Calculated properties

Crystal & Space group & Theory & Result & expt. \\
\hline
SrMoSiO$_{5}$ & C2/c & r²SCAN+U & theoretical least direct gap slope with log volume 0.33 eV; log moment slope with log volume 0.18; hydrostatic bulk modulus 129 GPa & - \\
BiNbO$_{4}$ & C2/c & r²SCAN & theoretical least direct gap slope with log volume -2.91 eV; hydrostatic bulk modulus 108 GPa & - \\
AgF3 & Pnma & r²SCAN & theoretical least direct gap slope with log volume -1.62 eV; log moment slope with log volume -2.85; hydrostatic bulk modulus 12.8 GPa & - \\
PbSe & Cm & r²SCAN+rVV10 & theoretical least direct gap slope with log volume 3.07 eV; hydrostatic bulk modulus 30.4 GPa & PbSe (Fm-3m): bulk modulus 50 GPa \\
ordered GeTe$_{0.75}$Se$_{0.25}$ & R3m & r²SCAN+rVV10 & theoretical least direct gap slope with log volume 3.28 eV; hydrostatic bulk modulus 34.7 GPa & - \\
Cs$_{2}$Cd(SeO$_{3}$)$_{2}$ & R-3m & r²SCAN & theoretical least direct gap slope with log volume -3.12 eV; hydrostatic bulk modulus 39.9 GPa & - \\
WTe$_{2}$ & R3m & r²SCAN+rVV10 & theoretical least direct gap slope with log volume -1.16 eV; hydrostatic bulk modulus 32.2 GPa & - \\
LiCa$_{2}$SiN$_{3}$ & P2$_{1}$/c & r²SCAN & theoretical least direct gap slope with log volume 0.57 eV; hydrostatic bulk modulus 67.6 GPa & - \\
AuCrGeSe$_{3}$ & Cmcm & r²SCAN & theoretical least direct gap slope with log volume 3.30 eV; log moment slope with log volume 0.38; hydrostatic bulk modulus 51.9 GPa & - \\
Mg$_{2}$SnSiAs$_{4}$ & I-4 & r²SCAN+rVV10 & theoretical least direct gap slope with log volume -5.91 eV; hydrostatic bulk modulus 60.5 GPa & - \\
CsBiP$_{2}$S$_{6}$ & P2$_{1}$ & r²SCAN+rVV10 & theoretical least direct gap slope with log volume 0.53 eV; hydrostatic bulk modulus 18.5 GPa & - \\
La$_{6}$Al$_{2}$GeS$_{14}$ & P3 & r²SCAN & theoretical least direct gap slope with log volume 0.64 eV; hydrostatic bulk modulus 60.5 GPa & - \\
As$_{2}$S$_{3}$ & R-3m & r²SCAN+rVV10 & theoretical least direct gap slope with log volume 3.87 eV; hydrostatic bulk modulus 34.6 GPa & As2S3 (monoclinic alpha (orpiment), P21/c): bulk modulus 13.3 GPa (300 K, high-pressure powder XRD) \\
AgBS2 & C2/c & r²SCAN+rVV10 & theoretical least direct gap slope with log volume 2.15 eV; hydrostatic bulk modulus 18.1 GPa & - \\
Y$_{3}$Si$_{6}$N$_{11}$ & P4bm & r²SCAN & theoretical least direct gap slope with log volume -1.71 eV; hydrostatic bulk modulus 153 GPa & - \\
BaNb$_{10}$SiO$_{19}$ & P6$_{3}$ & r²SCAN & theoretical least direct gap slope with log volume 2.11 eV; log moment slope with log volume 0.62; hydrostatic bulk modulus 180 GPa & - \\